Calculated properties

SbScSe2Te (space group Cm) by r²SCAN+D3(BJ) -> lowest optical phonon frequency at Γ (imaginary shown as negative) 44.95 cm^-1
CSi3Sn4 (space group P3m1) by r2SCAN meta-GGA (remark: without LO-TO splitting) -> highest Γ-point phonon frequency 543 cm^-1
L12 Pt3Fe (space group Pm-3m) by TM -> net spin moment 1.1 Bohr magnetons per atom [experiment: Fe0.25Pt0.75 (alloy, Fm-3m): saturation moment per atom = 0.94 μB (4.2 K, magnetization)]
IrMoNb2 (space group Fm-3m) by PET-OMAD-S (machine-learned potential) -> shear modulus (VRH average) 72.33 GPa, polycrystalline Young's modulus (Hill) 196.7 GPa, elastic constant C11 310.6 GPa, elastic constant C12 194.8 GPa, elastic constant C44 83.91 GPa, VRH Poisson's ratio 0.360
Mg2NbN3 (space group C2/c) by optB86b-vdW (remark: doubtful: it includes the strain energy of another functional's geometry) -> formation energy -1.2 eV/atom
MgCaO2 (space group R-3m), -2.4% biaxial strain in the (0001) plane by HSE06 hybrid DFT -> calculated band gap E_g 6.0 eV
SnGeSi (space group P-3m1), +3% biaxial strain in the (0001) plane by DFT-LDA -> D(E) averaged from about 0.2 eV below to about 0.2 eV above E_F 0.064 states/eV per atom
AcKSe2 (space group R-3m), biaxial ε_∥ = -2%, (0001) plane by r2SCAN meta-GGA -> out-of-plane strain ε_⊥ for the (0001) orientation 1.685 %
Li2ZnGeTe2Se2 (space group P1) by PET-MAD-S 1.6 (machine-learned potential) -> lowest optical phonon frequency at Γ (imaginary shown as negative) 52.18 cm^-1
SnSiO4 (space group Cmmm), +1% biaxial strain in the (010) plane by OFR2 -> average volume per atom 10 A^3/atom
Cu2Sc3Zr (space group P4/mmm) by HSE06 hybrid DFT -> average volume per atom 20 A^3/atom
BrF4I3Rb4 (space group Amm2), +0.5% [001] uniaxial strain by HSE06 hybrid DFT -> calculated minimum direct band gap 2.799 eV